First-principles data

* tetragonal Dy2CuGa (P4/mmm): LDA+U (remark: not the ground state) net magnetic moment μ 2.60 μB/atom
* tetragonal CoCuAuNi2 (P4mm), +1.6% biaxial strain in the (001) plane: TM theoretical band-gap energy 0.00 eV
* triclinic C14H12N2O4 (P-1), +1.6% biaxial strain in the (001) plane: r2SCAN+D3(BJ) (remark: doubtful: the cell may not be fully relaxed) electron effective mass 2.68 m₀
* orthorhombic Cs2PbTe2 (Ibam), -1.2% biaxial strain in the (001) plane: r2SCAN theoretical band-gap energy 1.95 eV
* tetragonal V6ON5 (I4/mmm), on the lattice of Nb6ON5: PBEsol+SOC net magnetic moment μ 0.14 μB/atom
* trigonal KAg2TlSe2 (P-3m1): r2SCAN elastic Debye temperature θD 179.1 K
* rhombohedral In2B2Al3As7 (R3m), -3% biaxial strain in the (0001) plane: PBEsol strain energy 18.55 meV/atom, avg. in-plane stress (+ = tension) -4.729 GPa
* orthorhombic La4RhLi3 (Pmm2): r2SCAN average volume per atom 29.0 Å³ per atom
* 1T-TiSe2 (P-3m1), -0.75% uniaxial strain along [1-100]: r2SCAN+D3(BJ) average volume per atom 21.7 Å³ per atom; vs experiment: unstrained TiSe2 (P-3m1): volume 21.80 Å³/atom (diffraction)
* Ba3Lu2Se6 (I4/mmm): MS0 ΔHf -2.05 eV/atom
* monoclinic Be2Cd2Se3Te (C2): PBEsol lowest optical phonon frequency at Γ (imaginary shown as negative) 54.39 cm^-1, average electronic part of the relative permittivity 7.419, directionally averaged long-wavelength refractive index 2.724
* L12 Pd3Sn (Pm-3m), -1.5% biaxial strain in the (111) plane: PBEsol average volume per atom 15.4 Å³ per atom; vs experiment: unstrained Pd3Sn (Pm-3m): volume 15.61 Å³/atom (diffraction)
* B20 RuGe (P213), +1.5% uniaxial strain along [001], other dimensions held: PET-OMat-S (machine-learned potential) strain energy 2.315 meV/atom, uniaxial stress (tension positive) 3.275 GPa
* orthorhombic ScHf2As (Cmcm): HSE06 electronic DOS in a window of about ±0.2 eV centered on the Fermi energy 0.652 states/eV per atom
* orthorhombic CS2 (Pbcn), at 0.5 GPa: rVV10 (remark: doubtful) electron effective mass 1.15 m₀
* Sc3AlO6 (R3), at 9 GPa: PBEsol average volume per atom 10.3 Å³ per atom
* orthorhombic NiSi (Pmmn), +5.4% shear strain between [010] and [100]: PBEsol theoretical band-gap energy 0.00 eV; vs experiment: unstrained NiSi (Pnma): band gap 0 eV (metallic, no gap)
* Ru3Ni (Pmm2), +0.75% biaxial strain in the (001) plane: PBEsol electronic DOS in a window of about ±0.2 eV centered on the Fermi energy 1.006 states/eV per atom, average Fermi velocity 3.590 10⁵ m/s, strain energy 2.346 meV/atom, avg. in-plane stress (+ = tension) 4.378 GPa
* B1 YSe, +1.6% uniaxial strain along [001], other dimensions held: PBEsol+SOC electronic DOS in a window of about ±0.2 eV centered on the Fermi energy 0.526 states/eV per atom, average Fermi velocity 7.944 10⁵ m/s
* trigonal Pb2Cd2SSe3 (P3m1): r2SCAN theoretical direct gap Eg,dir 1.803 eV
* GaAl3N2P2 (P3m1): MACE-MPA-0 (machine-learned potential) ΔHf -0.57 eV/atom
* tetragonal Ag6GeSO8 (I41/amd), +0.5% biaxial strain in the (001) plane: r2SCAN average volume per atom 14.0 Å³ per atom; vs experiment: unstrained Ag6GeSO8 (I41/amd): volume 14.42 Å³/atom (diffraction)
* monoclinic K2Ge2Se5 (P21/c): vdW-DF-C09 average volume per atom 30.9 Å³ per atom; vs experiment: volume 31.09 Å³/atom (100 K, diffraction)
* triclinic In2SnS (P1): PBEsol electronic DOS in a window of about ±0.4 eV centered on the Fermi energy 0.245 states/eV per atom, energy relative to the ordered I-42d structure 47.87 meV/atom
* NaSnCl3 (Cm): WC (remark: doubtful: it includes the strain energy of another functional's geometry) ΔHf -1.35 eV/atom
* orthorhombic Zr2Te (Cmcm), -3% biaxial strain in the (010) plane: r2SCAN electronic DOS in a window of about ±0.2 eV centered on the Fermi energy 0.566 states/eV per atom, strain energy 24.38 meV/atom, avg. in-plane stress (+ = tension) -6.058 GPa
* Fe4CoTl5 (P4/mmm): LDA net magnetic moment μ 0.87 μB/atom
* I-Cu2WS4 (I-42m): rev-vdW-DF2 theoretical direct gap Eg,dir 1.752 eV
* tetragonal Zr3B2 (P4/mbm): r2SCAN elastic constant C33 218.3 GPa, elastic constant C44 94.49 GPa, νH 0.279, longitudinal wave velocity of the polycrystalline aggregate 6.239 km/s, transverse wave speed cT in a polycrystalline solid 3.452 km/s, elastic Debye temperature θD 462.4 K
* orthorhombic Tl2PdF3Br (Amm2): SevenNet-l3i5 (machine-learned potential) bulk modulus K 12 GPa
* Ba4SnGeBi4 (Cm), +2.4% biaxial strain in the (010) plane: optPBE-vdW strain energy 5.642 meV/atom, avg. in-plane stress (+ = tension) 0.970 GPa
* monoclinic PdAuAg2In6 (P2), on the lattice of PdAuAg2Sn6: r2SCAN electronic DOS in a window of about ±0.2 eV centered on the Fermi energy 0.386 states/eV per atom